DFT results

1. NaGaSe2(101) [I4/mcm], film 9.9 angstroms in thickness: DFT-PBE computed minimum direct band gap 2.023 eV
2. Mg2SnSiN4 [I-4], Al substituting for Si, 1 in 4: DFT-PBEsol lattice parameter a 4.717 Å, length of lattice vector c 8.897 Å, ⟨d⟩ from the doped site to its 4 NNs 1.883 Å, per-atom volume change ΔV/V_0 1.412 %
3. HfSnO4 [P21/c], (001) surface, 10.8 Å film: DFT-PBEsol electron affinity 4.5 eV
4. AuCuSn2 [P3m1]: r²SCAN+D3(BJ)-ATM near-Fermi-level density of states (DOS, window half-width ≈ 0.4 eV) 0.308 states/eV per atom
5. ordered Ge0.5Si0.5O2 [C2221], vanadium at the Ge position, sublattice concentration 1/4: DFT-PBEsol computed maximum gap around the Fermi energy 3.252 eV, computed ε(lowest unoccupied) − ε(highest occupied) 0.161 eV
6. CoPtGeSi [Pmc21], (010) surface, 18.1 Å film: DFT (LDA) (remark: doubtful: it includes the strain energy of another functional's geometry) E_surf 2.1 J/m^2
7. CsAuBr3 perovskite [I4/mmm], (100) surface, 15.9 Å film: HSE06@PBE computed minimum direct band gap 1.727 eV [measured: bulk CsAuBr3 (distorted perovskite, I4/mmm): optical gap = 1.6 eV (optical reflectivity)]
8. SiO2 [C2], F substituting for O (site 3 of 5), 1 in 16: DFT-PBEsol (remark: doubtful) substitutional energy 3.0 eV
9. Ge3Si12P [P1], far pair: PET-MAD-S 1.6 (machine-learned potential) defect–defect interaction energy (negative if attractive) 0.197 eV
10. Al3GaAs3Sb [Pm]: DFT-PBEsol (remark: doubtful) average high-frequency dielectric constant 11.70, polarization-averaged long-wavelength refractive index 3.420
11. rutile TiO2 [P42/mnm], (110) surface, 9.7 Å film: DFT-r2SCAN ionization potential 7.7 eV [measured: ionisation energy = 8 eV ((110) face)]
12. 3R-tungsten disulfide [R3m], free-standing 2D crystal, 1-layer slab: rSCAN computed VBM–CBM gap 2.0 eV [measured: WS2 (R3m): optical gap = 2.02 eV (film, 1 layer, photoluminescence band centre)]
13. GeSi2N4 [Pm], neutral Ge on the Si site (Ge(Si)) (site 1 of 4), 28 atoms per supercell: DFT-PBE computed maximum gap around the Fermi energy 3.436 eV, computed ε(lowest unoccupied) − ε(highest occupied) 3.436 eV
14. Ca3CdF8 [Pm-3m]: DFT (LDA) ΔH_mix relative to CaF2 (Fm-3m) and CdF2 (Fm-3m) -2.923 meV per atom
15. ordered Ge0.5Si2.5N4 [I-4], Bi at the Si position (Bi(Si)) (site 2 of 2), sublattice concentration 1/20: DFT-PBE lattice parameter a 6.587 Å, length of lattice vector c 6.690 Å, ⟨d⟩ from the doped site to its 4 NNs 2.186 Å, per-atom volume change ΔV/V_0 3.061 %
16. PtSeTe(11-20) [P3m1], film 9.8 angstroms in thickness: DFT-PBE ⟨d_NN⟩ 2.530 Å, slab thickness d between the centres of the outermost atoms 8.056 Å, min. internuclear distance 2.435 Å
17. FeS (iron(II) sulfide) [P4/nmm]: PBE+D3(BJ) near-Fermi-level density of states (DOS, window half-width ≈ 0.4 eV) 0.584 states/eV per atom
18. ferroelectric lithium tantalate, neutral vacant Ta site (Vac(Ta)), supercell size: 40 atoms, reference: pure elements: MACE-MPA-0 (machine-learned potential) E_f 17.4 eV
19. ordered WS1.5Se0.5 [P3m1], vanadium at the W position (next to 6 S), +1% (0001) epitaxial strain, dopant fraction 1/8: PBE+D3(BJ) substitutional energy -0.2 eV
20. Cs4LiAgV2O8 [Cm]: r²SCAN+rVV10 (remark: doubtful) electron band mass 4.15 m₀
21. ZrPtS2Se2 [Pm]: PET-MAD-S 1.6+D3(BJ) (machine-learned potential) (remark: without LO-TO splitting) maximum zone-center phonon frequency (no LO-TO splitting) 351 cm⁻¹
22. CoAg [R-3m], (11-20) surface, 5.4 Å film: DFT-PBE magnetic moment per atom 0.9 Bohr magnetons per atom
23. ordered In0.5Al0.5N [P3m1], neutral vacant N site (Vac(N)) (next to 4 In), supercell size: 32 atoms, reference: pure elements: DFT-PBE (remark: doubtful: it includes the strain energy of another functional's geometry) E_f 0.8 eV
24. Li4CaMgSi2(11-20) [R3m], film 11.2 angstroms in thickness: PET-OMat-S (machine-learned potential) E_surf 0.7 J/m^2